| Formula | Space group | Case | Theory | Remark | Result | expt. |
|---|---|---|---|---|---|---|
| Cr2HfN6Zr3 | P-62m | - | TPSS | - | net magnetic moment 0.3 μB per atom | - |
| Cu2Ge2HfTi(1 0 0) | I4mm | 7.4 Å film | DFT-PBEsol | - | work function 4.4 eV | - |
| HfTiCo2Sb2 | R3m | (11-20) surface, 6.3 Å film | hybrid DFT (HSE06) | - | calculated band gap 0.5 eV | - |
| CuAu-type GaInP2 | - | - | hybrid DFT (HSE06) | - | calculated band gap 1.9 eV | GaInP2 (phase not stated): band gap = 1.83 eV (p-type layer in tandem cell) |
| CTe2Ti2 | I4/mmm | nanosheet, 2 layers | r2SCAN+rVV10 | - | work function 4.6 eV | - |
| CaCo2P2 | I4/mmm | (100) surface, 3.9 Å film | DFT-PBE | - | net magnetic moment 0.0 μB per atom | - |
| β-SrSi2 | I41/amd | (110) surface, 6.2 Å film | DFT-PBEsol | - | work function 3.4 eV | - |
| BaB6 | Pm-3m | Sr substituting for Ba, 1 in 4 | DFT-PBEsol | - | substitution energy -0.1 eV | - |
| CeCoFeGe2(1 0 0) | I-4m2 | 6.0 Å film | DFT-PBE | doubtful | density of states within about 0.2 eV of the Fermi level 1.274 states/eV per atom | - |
| Cu2Mg | Fd-3m | - | EAM (force field) | - | volume 15 Å³ per atom | volume = 14.42 Å³/atom (diffraction) |
| Sb4Se3Te3 | P1 | substitutional As on the Te site (AsTe) (site 3 of 3), 1 in 9 | PBE+D3(BJ) | - | calculated widest gap near the Fermi level 0.213 eV; calculated gap between filled and empty levels 0.000 eV | undoped Sb2Se1.5Te1.5 (alloy): optical gap = 0.09 eV (optical properties) |
| Cd3MgO4 | Pm-3m | - | hybrid DFT (HSE06) | doubtful: it includes the strain energy of another functional's geometry | energy of mixing from CdO and MgO in the Fm-3m structure 101.3 meV/atom | - |